compound	space group	method	remark	formation energy per atom [eV per atom]	experiment
Nb3Mo4	R-3	SCAN+rVV10	doubtful: it includes the strain energy of another functional's geometry	-0.13	-
Ta5Nb2N7	P-6m2	r2SCAN+SOC	-	-1.33	-
CaHfIr	P4/nmm	PBEsol	-	-0.56	-
La2S3	Fddd, no. 70	r²SCAN	-	-2.43	La2.667S4 (alloy, I-43d): formation enthalpy = -1573 kJ/mol (experimental value quoted from earlier thermochemical work)
Ca3Cu3Ga6Sn2Si	C2, no. 5	PBEsol	-	-0.35	-
Ag2HgSiSeTe3	Cm	PBEsol	-	-0.10	-
ZrSc7Si	Fmm2, no. 42	r²SCAN	-	-0.12	-
NiZr	I4/mmm, no. 139	r²SCAN	-	-0.34	NiZr (Cmcm): formation enthalpy = -101 kJ/mol, or -0.523 eV per atom (give or take 0.016, by direct synthesis calorimetry)
Sr2Ca2SiGe3N4	Pm, no. 6	PET-OMat-S (machine-learned potential)	-	-0.68	-
ScHfZn2	P4/mmm	PBEsol	-	-0.29	-
Zn2Lu2AlGaSe2Te6	P1	GAM	-	-0.43	-
Zr6RuIn	R-3, no. 148	MACE-MPA-0 (machine-learned potential)	-	-0.20	-